We ran DFT (r2SCAN) on NiMg₄O₅(100) (C2/m) (8.6 Å film) and found that its largest single-site spin moment (m_max) is 1.617 μB. When P_Al[0] (next to 1 As and 3 P) in Al₃Ga₃P₅As (P2) (24-atom cell) is calculated with HLE17, the largest single-site spin moment (m_max) is 0.012 μB. We ran DFT (r2SCAN) on MnK₄Br₆ (R-3c) and found that its largest single-site spin moment (m_max) is 4.627 μB. When CoV₂BaO₈ (P-3) is calculated with hybrid DFT (HSE06), the largest single-site spin moment (m_max) is 1.126 μB. We ran vdW-DF-C09 on RuCoSr₃O₆ (R-3c) and found that its largest single-site spin moment (m_max) is 2.575 μB. When CuBa₂F₆ (Cmce) is calculated with DFT (PBEsol), the largest single-site spin moment (m_max) is 0.705 μB. When Cr₂Ag₂SiS₆(010) (C2/m) (15.4 Å film) is calculated with HSE12 (remark: not the ground state), the largest single-site spin moment (m_max) is 2.990 μB. We ran DFT (r2SCAN) on erbium orthovanadate(001) (I4₁/a) (5.5 Å film) and found that its largest single-site spin moment (m_max) is 2.949 μB. We ran DFT (r2SCAN) on RuHfPb₂O₆(100) (I4/m) (8.5 Å film) and found that its largest single-site spin moment (m_max) is 1.229 μB. When Fr2NiO2 (I4/mmm) is calculated with DFT (r2SCAN), the largest single-site spin moment (m_max) is 1.311 μB. We ran DFT (PBEsol) on PtCoLa₂O₆ (P2₁/c) and found that its largest single-site spin moment (m_max) is 2.354 μB. As measured, it has an ordered moment of 2.8 μB (monoclinic double perovskite, for Co, 12 K, neutron powder diffraction). We ran DFT (r2SCAN) on a neutral O vacancy (2-fold site) in K3Mn2O8 (R-3m) (26-atom cell) (remark: doubtful) and found that its largest single-site spin moment (m_max) is 1.852 μB.